First-principles data

compound & space group & case & theory & remark & result & experimental value \\
\hline
Sn$_{2}$Cu$_{3}$Ag$_{3}$ & Pmm2 & - & r2SCAN meta-GGA & - & heat of formation 0.10 eV atom⁻¹ & - \\
LiBeAs & P4/nmm & +0.75% biaxial strain in the (110) plane & SevenNet-0 (machine-learned potential) & - & frequency of the lowest Γ-point optical mode (negative values denote imaginary frequencies) 72.62 cm-1 & - \\
Mo2SSe3 & - & sheet & DFT-LDA & doubtful & conduction band minimum below the vacuum level 3.91 eV & - \\
ordered AgIn$_{0.5}$Ga$_{0.5}$O$_{2}$ & P2/m & - & MACE-MPA-0 (machine-learned potential) & without LO-TO splitting & highest-frequency Γ mode without LO–TO splitting 568 cm-1 & - \\
Nb$_{2}$VHfN$_{4}$ & P2/m & -1.6% biaxial strain in the (100) plane & DFT-LDA & - & lattice parameter along the a axis 5.327 Å; cell parameter along the b axis 3.009 Å; cell parameter along the c axis 5.240 Å; ρ 9.845 g cm⁻³; ⟨d$_{NN}$⟩ 2.121 Å; distance from hafnium to the closest atom in its first coordination shell 2.152 Å & - \\
LiNbO3-type TaLiO$_{3}$ & - & -1% uniaxial strain along [11-20] & DFT-LDA & doubtful & hole effective mass (harmonic mean over directions) 2.224 m_e & - \\
Ni$_{6}$Cs$_{2}$O$_{7}$ & Pnnm & - & PBE+U & - & lattice parameter along the a axis 10.30 Å; cell parameter along the b axis 10.40 Å; cell parameter along the c axis 3.863 Å & - \\
Hf3ZrNb2N6 & P3m1 & +2.4% biaxial strain in the (0001) plane & r2SCAN meta-GGA & - & near-Fermi-level density of states (DOS, window half-width ≈ 0.4 eV) 0.382 states/eV per atom; average in-plane stress (tensile positive) 10.13 GPa & - \\
NaAg2SbS4 & I-42m & - & PET-OMAD-S (machine-learned potential) & - & volume 24.5 Å3/atom & - \\
m-ZrO$_{2}$ & - & +1.5% biaxial strain in the (001) plane & HSE06@PBE & - & calculated bandgap 5.53 eV & unstrained ZrO2 (P21/c): band gap = 5.5 eV \\
Nb$_{2}$TaTiN$_{4}$ & P4/mmm & at 3 GPa & DFT (PBEsol) & - & volume 10.1 Å3/atom & - \\
Ta3Nb2Ru5 & P2/m & - & DFT (PBE) & - & lattice parameter along the a axis 6.976 Å; cell parameter along the b axis 3.081 Å; cell parameter along the c axis 7.477 Å; ρ 12.82 g cm⁻³; ⟨d$_{NN}$⟩ 2.659 Å; angle β between the conventional lattice vectors a and c 96.15 ° & - \\
ordered Hf$_{0.75}$Zr$_{0.25}$S$_{2}$ & P2/m & - & PBE+D3(BJ) & - & ρ 5.645 g cm⁻³; ⟨d$_{NN}$⟩ 2.542 Å; lattice parameter along the a axis 6.256 Å; cell parameter along the b axis 3.613 Å; cell parameter along the c axis 11.49 Å; angle β between the conventional lattice vectors a and c 90.00 ° & - \\
GaSc$_{3}$O$_{6}$ & R32 & R32 order with 50% unlike pairs & DFT (PBE) & - & heat of formation -3.07 eV atom⁻¹ & - \\
In$_{2}$PdLi & Fm$\bar{3}$m & - & MACE-MPA-0 (machine-learned potential) & - & frequency of the lowest Γ-point optical mode (negative values denote imaginary frequencies) 101.9 cm-1 & - \\
AlNiCoFe & P4mm & - & DFT (PBEsol) & - & lattice parameter along the a axis 2.867 Å; cell parameter along the c axis 5.514 Å; ρ 7.343 g cm⁻³; ⟨d$_{NN}$⟩ 2.431 Å & - \\
AlInScN$_{3}$ & C2/c & - & PET-OMAD-S (machine-learned potential) & - & bulk modulus K 195 GPa & - \\
ordered Mg$_{0.75}$Cd$_{0.125}$Zn$_{0.125}$O & Cmmm & - & DFT (PBEsol) & - & calculated minimum direct energy gap 1.972 eV & - \\
K$_{6}$CSe & P$\bar{6}$m2 & at 12 GPa & AM05 & - & calculated bandgap 0.00 eV & - \\
Nb2CB & R-3m & - & DFT (PBE) & doubtful: it includes the strain energy of another functional's geometry & heat of formation -0.64 eV atom⁻¹ & - \\
Y2InGaO6 & P-6m2 & -1% biaxial strain in the (0001) plane & PBE0@PBE & - & calculated bandgap 4.64 eV & - \\
ordered AlP$_{0.5}$As$_{0.5}$ & R3m & - & DFT-LDA & - & CBM effective mass 0.32 m_e & - \\
Li4MoFe3P4 & Amm2 & - & SevenNet-l3i5 (machine-learned potential) & without LO-TO splitting & highest-frequency Γ mode without LO–TO splitting 419 cm-1 & - \\
Sr$_{3}$AsBi & Pm$\bar{3}$m & - & DFT (PBEsol) & - & isotropic aggregate V$_{P}$ 3.542 km/s; polycrystalline shear wave velocity 2.105 km/s; Debye temperature from elastic wave velocities 204.5 K & - \\